Computed values

formula; symmetry; case; experimental value; method; remark; result
TiIrO4; Cmmm; +1.8% shear strain between [010] and [100]; -; MACE-MPA-0 (machine-learned potential); -; "strain energy 0.336 meV per atom; shear stress 0.532 GPa"
HfTaSn2S8; -; ultrathin sheet, isotropic in-plane strain of +0.75%; -; PBEsol; -; "mean nearest-neighbor separation 2.506 Å; thickness t measured between outermost atomic centres 2.999 Å; shortest bond length from Hf to its first coordination sphere 2.531 Å; longest Hf bond length in the first coordination shell 2.572 Å"
VRhGe; P21/m; -; -; PBE; -; ΔH_f -0.4 eV atom⁻¹
W2SSe3; -; sheet, +1% uniaxial strain in its plane, at right angles to a shortest lattice vector; -; Stillinger-Weber (force field); -; "strain energy 1.189 meV per atom; uniaxial membrane stress (negative in compression) 1.234 N/m"
ScF3; P-3m1, no. 164; 12 GPa; ScF3 (Pm-3m) at ambient pressure: highest zone-centre phonon 520 cm⁻¹ (powder, infrared absorption band); PBEsol; without LO-TO splitting; maximum zone-center phonon frequency (no LO-TO splitting) 524 cm^-1
Cd2AsCl; R3m, no. 160; -; -; PBE+D3(BJ); -; "elastic constant C44 5.00 GPa; isotropic Poisson ratio (VRH) 0.397; v_L (polycrystal) 2.879 km s⁻¹; transverse elastic wave velocity in the polycrystal 1.191 km s⁻¹; Debye temperature from elastic constants 130.3 K"
Sn4SiGe3; P3m1; +3% biaxial strain in the (0001) plane; -; r2SCAN; -; half-trace of the in-plane stress tensor (compression negative) 3.451 GPa
SbNbO4; P-1, no. 2; fixed AsNbO4 cell; -; PBEsol; -; static dielectric constant 41
Pt8GeSi7; Pm; -; -; PBEsol; -; electronic DOS in a window of about ±0.4 eV centered on the Fermi energy 0.250 states/eV per atom
Ga5P2As3; R3m, no. 160; fixed In5P2As3 cell; unstrained GaAs0.6P0.4 (alloy, F-43m): band gap 1.91 eV (300 K); LDA; -; computed E_g 0.0 eV
Zn3BiPAs2; P-6m2, no. 187; -; -; MACE-MPA-0 (machine-learned potential); -; average volume per atom 28 Å^3/atom
cubic PdSe2; -; -; PdSe2 (Pbca): volume 21.20 Å³/atom (diffraction); PBE; -; average volume per atom 21 Å^3/atom
V3S2; R32, no. 155; -; -; PBE; -; "electronic DOS in a window of about ±0.2 eV centered on the Fermi energy 1.227 states/eV per atom; shear modulus (VRH average) 37.82 GPa; Young's modulus (Voigt–Reuss–Hill average) 104.6 GPa; elastic constant C11 173.0 GPa; elastic constant C12 119.0 GPa; elastic constant C13 132.2 GPa"
TiS2; I-42d, no. 122; -; TiS2 (P-3m1): bulk modulus 45.9 GPa; MACE-MPA-0 (machine-learned potential); -; compression modulus 13 GPa
La2TiFeO6; P4/mmm, no. 123; -; -; SevenNet-l3i5 (machine-learned potential); -; elastic constant C44 49.40 GPa
MgZn3O4; P3m1, no. 156; (0001) biaxial strain, ε = -2.4%; -; SevenNet-0 (machine-learned potential); -; "strain energy 9.629 meV per atom; half-trace of the in-plane stress tensor (compression negative) -5.321 GPa"
In4Te2SeS; P3m1, no. 156; -; -; PBE+D3; -; average volume per atom 33 Å^3/atom
Hf2Zr2SnSe10; R-3m, no. 166; -; -; LDA; doubtful: it includes the strain energy of another functional's geometry; ΔH_f -0.9 eV atom⁻¹
cubic SrTiO3; Pm-3m; +1.5% biaxial strain in the (001) plane; -; PBE; -; "strain energy 5.676 meV per atom; half-trace of the in-plane stress tensor (compression negative) 4.863 GPa"
NiVSbO6; Cc, no. 9; -; -; HSE06; not the ground state; net magnetization 0.2 μB per atom
TaMoN2; P63/mmc, no. 194; -; -; optB88-vdW; -; ΔH_f -0.8 eV atom⁻¹
PbCdSeTe; R3m, no. 160; -; -; HSE06; -; computed direct gap E_g,dir 1.256 eV
In3AlSb2As2; C2, no. 5; (100) biaxial strain, ε = -0.8%; -; PBEsol; -; "strain energy 1.056 meV per atom; half-trace of the in-plane stress tensor (compression negative) -0.594 GPa"
cubic BaCl2; -; -; -; PBE+D3(BJ); -; hole conductivity effective mass (directional harmonic mean) 1.171 m_e
ZnSiN2; R3m, no. 160; -; -; PET-OMAD-S+D3(BJ) (machine-learned potential); -; elastic constant C44 75.03 GPa
SnSi3Ge4; Pmm2, no. 25; biaxially strained by +2% in the (001) plane, cell otherwise fixed; -; PET-OMat-S (machine-learned potential); without LO-TO splitting; maximum zone-center phonon frequency (no LO-TO splitting) 371 cm^-1
ZnPtO3; Cmcm, no. 63; 4 GPa; -; RPBE; -; conduction-band effective mass 0.97 m_e
InGa2PAs2; I-4m2, no. 119; -; -; PBEsol; -; hole conductivity effective mass (directional harmonic mean) 0.070 m_e
Zn2InAlO5; P63/mmc, no. 194; (0001) biaxial strain, ε = +1%; -; r²SCAN+rVV10; -; average volume per atom 11 Å^3/atom
Li2PbSiSe4; Pmm2; at 2 GPa; -; PBEsol; -; electronic DOS in a window of about ±0.2 eV centered on the Fermi energy 0.261 states/eV per atom
Ti2SiGe; Pmmm, no. 47; -; -; PET-OMat-S (machine-learned potential); -; lowest q = 0 optical phonon frequency ν_opt (minus sign if imaginary) 86.67 cm^-1
PdMoTe4; P2/m, no. 10; -; -; rev-vdW-DF2; -; ΔH_f -0.1 eV atom⁻¹